Calculated properties

crystal, symmetry, system, method, remark, result, experiment
Ga2SSe, "P-6m2, #187", under biaxial strain of -1% in the (0001) plane, PBE+D3(BJ), -, average volume per atom 22.6 Å^3/atom, -
ZnAl2O4 spinel, Fd-3m, +3% biaxial strain in the (001) plane, GGA-PBE, -, mass per unit volume 4.335 g/cm³; average nearest-neighbour interatomic distance 1.923 Å; minimum first-shell coordination distance d_min of O 1.910 Å; longest O bond length in the first coordination shell 1.999 Å; strain perpendicular to the (001) plane -3.155 %, "unstrained ZnAl2O4 (spinel, Fd-3m): density = 4.607 g/cm³ (calculated from cell)"
ErHgSn, F-43m, -, SevenNet-0 (machine-learned potential), -, average volume per atom 27.2 Å^3/atom, -
Cs2Sn2Cl3Br3, P4mm, +0.8% uniaxial strain along [100], GGA-PBE, -, c 11.52 Å; mass per unit volume 3.659 g/cm³; average nearest-neighbour interatomic distance 3.076 Å; minimum first-shell coordination distance d_min of Sn 2.707 Å; longest Sn bond length in the first coordination shell 3.010 Å; mean lateral strain ε_lat -0.124 %, -
GeSi, "Pmma, #51", "under biaxial strain of +3% in the (010) plane, other dimensions fixed", MACE-MPA-0 (machine-learned potential), without LO-TO splitting, highest Γ-point phonon frequency 370 1/cm, "Si0.5Ge0.5 (diamond-type random alloy, Fd-3m): highest zone-centre phonon = 490 cm⁻¹ (film, 300 K, Raman scattering)"
Ge13Si, "R3m, #160", under biaxial strain of -3% in the (10-10) plane, Tersoff (force field), -, average volume per atom 21.4 Å^3/atom, -
Hf2O9Sr3Zr, "P4/mmm, #123", -, MACE-MPA-0 (machine-learned potential), -, average volume per atom 14.4 Å^3/atom, -
HfZrSe4, -, sheet, HSE06, -, computed minimum direct band gap 1.096 eV, -